revTPSS run on β-triniobium octabromide (remark: it relaxed far from the starting structure) finished: computed direct gap E_g^dir = 0.12 eV [measured: optical gap = 0.37 eV (layer-dimerized low-temperature phase, single crystal, FTIR transmission spectroscopy)]
r2SCAN0 run on aluminium nitride (remark: the highest polar mode's) finished: TO phonon frequency at Γ = 694 cm^-1 [measured: zone-centre TO phonon = 668 cm⁻¹ (wurtzite, E1, Raman)]
MS2 run on tetraberyllium boride [P4/nmm] finished: C33 = 310 GPa, C44 = 178 GPa, C66 = 111 GPa
vdW-DF-cx run on Ni3Sn4 [C2/m] finished: cell volume per atom = 18 Å³ per atom [measured: volume = 17.86 Å³/atom (diffraction)]